First-principles data

Compound; Symmetry; System; Theory; Result; experiment
TaV2Si6; C222, no. 21; -; GGA-PBEsol; lowest ω_opt(Γ) (< 0 if imaginary) 134.9 cm^-1; -
AgGaSSe; C2/m, no. 12; -; HSE06 hybrid DFT; calculated band gap E_g 0.00 eV; AgGaSSe (alloy, I-42d): band gap = 2.33 eV (nanostructure, UV-vis absorption edge extrapolation)
Rb2Pt3Se4; Fmmm, no. 69; -; GGA-PBEsol; calculated band gap E_g 0.95 eV; -
TeN2; Fd-3m, no. 227; in the unit cell of WN2; HSE06 hybrid DFT; calculated minimum direct band gap 0.677 eV; -